- Zr3O [R32], -2% uniaxial strain along [11-20]: LDA volume 16.9 Å³/atom [observed: unstrained Zr3O (R-3c): volume = 17.83 Å³/atom (diffraction)]